{"formula": "MoReB₄", "sg": "P6̄m2, no. 187", "xc": "r2SCAN", "bulk elastic modulus [GPa]": 324}
{"formula": "YbBe2N2", "sg": "P-3m1", "xc": "r2SCAN", "magnetic moment per atom [μB per atom]": 0.01}
{"formula": "CsTlPdF₆", "sg": "F4̄3m, no. 216", "case": "gap: HSE06", "xc": "the Bethe-Salpeter equation (on r2SCAN's bands)", "BSE binding energy of the lowest singlet exciton [eV]": 3.432, "singlet–triplet energy gap ΔEST [meV]": 493.9}
{"formula": "Cs2MgBe2Se4", "sg": "P42/mcm", "xc": "r2SCAN+rVV10", "crystal density [g cm⁻³]": 4.48, "cohesive energy Ec [eV per atom]": 3.60}
{"formula": "TiCrH₄", "sg": "I4₁/amd, no. 141", "xc": "HSE06", "calculated VBM–CBM gap [eV]": 0.00}
{"formula": "ZrGa₂", "sg": "Cmmm, no. 65", "xc": "PBE", "magnetic moment per atom [μB per atom]": 0.00}
{"formula": "Sm₂Mg₅Ni₂Cd", "sg": "C2/m, no. 12", "xc": "r2SCAN", "crystal density [g cm⁻³]": 5.09, "energy above the convex hull of competing phases [meV atom⁻¹]": 26, "Fermi-level density of states [per eV per atom]": 0.52}
{"formula": "K₂MgGe₄", "sg": "Fddd, no. 70", "xc": "r2SCAN", "crystal density [g cm⁻³]": 2.83, "cohesive energy Ec [eV per atom]": 2.82}
{"formula": "Ca₃Mg₅Si₄O₁₆", "sg": "Pm, no. 6", "xc": "r2SCAN", "volume per atom [A^3/atom]": 11.7}
{"formula": "Ca₂YSi₄", "sg": "P4̄m2, no. 115", "xc": "r2SCAN", "magnetic moment per atom [μB per atom]": 0.09}
{"formula": "LaHg₃", "sg": "P6₃/mmc, no. 194", "xc": "PBE", "magnetic moment per atom [μB per atom]": 0.00}
{"formula": "SrPt₂Al", "sg": "Cmcm, no. 63", "xc": "PBE", "formation energy [eV per atom]": -0.86}
{"formula": "MnHg₂Tl₂", "sg": "C2/m, no. 12", "xc": "r2SCAN", "formation energy [eV per atom]": 0.09}
{"formula": "TeO₃ (tellurium trioxide)", "sg": "R3̄, no. 148", "xc": "PBE", "magnetic moment per atom [μB per atom]": 0.00}
{"formula": "BaSrScNbO₆", "sg": "R3, no. 146", "xc": "HSE06", "volume per atom [A^3/atom]": 13.5}
{"formula": "Na₂Be₂AsP", "sg": "P6̄m2, no. 187", "xc": "HSEsol", "calculated VBM–CBM gap [eV]": 1.84}
{"formula": "PdCr₂O₄", "sg": "I4₁/amd, no. 141", "xc": "r2SCAN+U", "degree of spin polarisation of a current flowing in the best direction [%]": 0.0, "largest altermagnetic splitting between spin-up and spin-down bands [eV]": 0.00, "avg. altermagnetic splitting ΔE_avg [eV]": 0.000, "E(lowest non-altermagnetic order) − E(lowest altermagnetic order) [meV per magnetic atom]": -70.3}
{"formula": "ScNiBe₂", "sg": "Cmcm, no. 63", "xc": "PBE", "G [GPa]": 26, "elastic modulus [GPa]": 70}
{"formula": "CsPr₂Ag₃Te₅", "sg": "Cmcm, no. 63", "xc": "HSE06", "remark": "4f levels left out", "calculated Eg (direct) [eV]": 1.73}
{"formula": "Na₆Li₄Cr₅F₂₄", "sg": "I4₁/a, no. 88", "xc": "r2SCAN+U", "crystal density [g cm⁻³]": 3.34, "energy above the convex hull of competing phases [meV atom⁻¹]": 25}
{"formula": "Na7Ca4Bi5", "sg": "I-4", "xc": "HSE06", "calculated Eg (direct) [eV]": 1.28}
{"formula": "Os₂WAl", "sg": "Fm3̄m, no. 225", "xc": "r2SCAN", "crystal density [g cm⁻³]": 17.09, "cohesive energy Ec [eV per atom]": 7.13, "Fermi-level density of states [per eV per atom]": 0.68}
{"formula": "AuZn", "sg": "P2₁3, no. 198", "observed": "AuZn (Pm-3m): volume = 15.48 Å³/atom (diffraction)", "xc": "PBE", "volume per atom [A^3/atom]": 16.4}
{"formula": "CsHgGaSn", "sg": "Pnma, no. 62", "xc": "HSE06", "calculated VBM–CBM gap [eV]": 0.00}
{"formula": "CsHgCl₃", "sg": "P3₁21, no. 152", "xc": "r2SCAN+rVV10", "G [GPa]": 7, "elastic modulus [GPa]": 19}
{"formula": "BaCrVF₇", "sg": "C2, no. 5", "xc": "r2SCAN", "crystal density [g cm⁻³]": 4.69, "cohesive energy Ec [eV per atom]": 5.09}
{"formula": "La2MnPdO6", "sg": "R-3", "xc": "r2SCAN+U", "volume per atom [A^3/atom]": 12.5}
{"formula": "Ho6Hf2N7", "sg": "Fm-3m", "xc": "r2SCAN", "formation energy [eV per atom]": -1.81}
{"formula": "Sr₇Fe₂O₁₀", "sg": "R3̄m, no. 166", "xc": "r2SCAN+U", "volume per atom [A^3/atom]": 15.8}
{"formula": "CuInTeS", "sg": "I2₁2₁2₁, no. 24", "xc": "r2SCAN+rVV10", "magnetic moment per atom [μB per atom]": 0.00}
{"formula": "Mn₃NiZnGa", "sg": "P3m1, no. 156", "xc": "r2SCAN", "crystal density [g cm⁻³]": 7.25, "energy above the convex hull of competing phases [meV atom⁻¹]": 26, "cohesive energy Ec [eV per atom]": 3.31, "Fermi-level density of states [per eV per atom]": 0.34}
{"formula": "CaCuTeF", "sg": "P4/nmm, no. 129", "xc": "r2SCAN", "magnetic moment per atom [μB per atom]": 0.00}